DFT results

With r²SCAN, we obtain for AsBiMn2 [Pnma] a shear modulus G of 29 GPa and a Young's modulus of elasticity of 72 GPa. Calculations on Be8CoFe2Mn [P-4m2] with r²SCAN yield a shear modulus G of 149 GPa and a Young's modulus of elasticity of 329 GPa. With r2SCAN+U, we obtain for F6Mn2Sc2Si [Fd-3m] a shear modulus G of 28 GPa and a Young's modulus of elasticity of 76 GPa. Calculations on MnRhTe [F-43m] with r²SCAN yield a shear modulus G of 29 GPa and a Young's modulus of elasticity of 81 GPa. Calculations on Ga5Ni6Sc2 [Pm-3] with r²SCAN yield a shear modulus G of 70 GPa and a Young's modulus of elasticity of 183 GPa. Calculations on N2TiV [P2/c] with r²SCAN yield a shear modulus G of 186 GPa and a Young's modulus of elasticity of 452 GPa. With r²SCAN, we obtain for B8Ru4TaZr3 [Pm] a shear modulus G of 129.8 GPa and a Young's modulus of elasticity of 333 GPa. Calculations on vanadium monoselenide (VSe) [R-3m] with r2SCAN+rVV10 yield a shear modulus G of 53 GPa and a Young's modulus of elasticity of 132 GPa. With r²SCAN, we obtain for Mo3Ni2Si3 [Cmcm] a shear modulus G of 89 GPa and a Young's modulus of elasticity of 237 GPa. Calculations on Fe3SeS2 [P-62m] with r²SCAN yield a shear modulus G of 17 GPa and a Young's modulus of elasticity of 48 GPa. With r²SCAN, we obtain for CoGe2S4 [C2] a shear modulus G of 13 GPa and a Young's modulus of elasticity of 35 GPa. With r2SCAN+rVV10, we obtain for palladium dioxide (PdO2) [P-3m1] a shear modulus G of 54 GPa and a Young's modulus of elasticity of 133 GPa. Calculations on Ba4Mo2TcO12 [R-3m] with r2SCAN+U yield a shear modulus G of 61 GPa and a Young's modulus of elasticity of 156 GPa. Calculations on Fe7ReTi8 [Pm-3m] with r²SCAN yield a shear modulus G of 113 GPa and a Young's modulus of elasticity of 287 GPa. With r2SCAN+rVV10, we obtain for B3CaLaN6Th [P-1] a shear modulus G of 62 GPa and a Young's modulus of elasticity of 163 GPa. With r2SCAN+rVV10, we obtain for In3As5F12 [P63mc] a shear modulus G of 19 GPa and a Young's modulus of elasticity of 49 GPa. Calculations on FeO3V [Pna2_1] with r²SCAN yield a shear modulus G of 62 GPa and a Young's modulus of elasticity of 165 GPa. With r2SCAN+rVV10, we obtain for wurtzite AlP [P63mc] a shear modulus G of 50 GPa and a Young's modulus of elasticity of 126 GPa. Calculations on Au3GaO4 [Cmmm] with r²SCAN yield a shear modulus G of 48 GPa and a Young's modulus of elasticity of 131 GPa. With r2SCAN+rVV10, we obtain for SrHg2As2 [P-3m1] a shear modulus G of 18 GPa and a Young's modulus of elasticity of 50 GPa. Calculations on HfCoSn [P-62m] with r²SCAN yield a shear modulus G of 80 GPa and a Young's modulus of elasticity of 204 GPa. With r²SCAN, we obtain for CsAuGeS4 [P42/mnm] a shear modulus G of 5 GPa and a Young's modulus of elasticity of 13 GPa. With r²SCAN, we obtain for GaMn2Ni3 [C2/m] a shear modulus G of 72 GPa and a Young's modulus of elasticity of 188 GPa. Calculations on Cu3PS2Se2 [Pmn2_1] with r2SCAN+rVV10 yield a shear modulus G of 34 GPa and a Young's modulus of elasticity of 90 GPa. Calculations on CoZr3 [Cmcm] with PBEsol yield a shear modulus G of 37 GPa and a Young's modulus of elasticity of 99 GPa. With r²SCAN, we obtain for FePtZr2 [Pmma] a shear modulus G of 41 GPa and a Young's modulus of elasticity of 112 GPa. With r2SCAN+rVV10, we obtain for manganese(II) sulfide (MnS) [P6_3/mmc] a shear modulus G of 43 GPa and a Young's modulus of elasticity of 110 GPa. Experiment gives CuO (C2/c) a shear modulus of 47 GPa (polycrystal, measured elastic data extrapolated to full density) and a Young's modulus of 125 GPa (polycrystal, measured elastic data extrapolated to full density). With r2SCAN+U, we obtain for copper(II) oxide (CuO) [P3_121] a shear modulus G of 47 GPa and a Young's modulus of elasticity of 128 GPa. With r²SCAN, we obtain for C2FeV2 [I4/mmm] a shear modulus G of 115 GPa and a Young's modulus of elasticity of 296 GPa. With r2SCAN+U, we obtain for Ni6O11V2 [P-3] a shear modulus G of 34 GPa and a Young's modulus of elasticity of 82 GPa. With r²SCAN, we obtain for O5RuTa [Pbam] a shear modulus G of 104 GPa and a Young's modulus of elasticity of 267 GPa. Calculations on Cr2N2Sc [R-3m] with r²SCAN yield a shear modulus G of 122 GPa and a Young's modulus of elasticity of 291 GPa.